First-principles data

PET-OMat-S+D3(BJ) (machine-learned potential) predicts that Zn4SSeTe2 in Pm has a frequency of the lowest Γ-point optical mode (negative values denote imaginary frequencies) of 24.43 cm^-1.
Measurements on Ge (Fd-3m) find a Poisson's ratio of 0.207 (isotropic average of measured elastic constants), a microindentation hardness of 800 kgf/mm², or 7.85 GPa (single crystal), a longitudinal speed of sound of 5400 m/s (low frequency) and a transverse speed of sound of 3.1 km/s (293 K). Measurements on Ge (phase not stated) find a Debye temperature of 354 K (80 K, calorimetric). PBEsol gives Ge in I4/mmm (remark: doubtful) a single-crystal elastic constant C44 of 38.72 GPa, a Hill-averaged Poisson ratio of 0.254, a Vickers hardness (empirical model) of 5.495 GPa, a longitudinal wave velocity of the polycrystalline aggregate of 4.704 km s⁻¹, a shear sound speed (polycrystalline) of 2.702 km s⁻¹ and a Debye temperature from elastic constants of 308.9 K.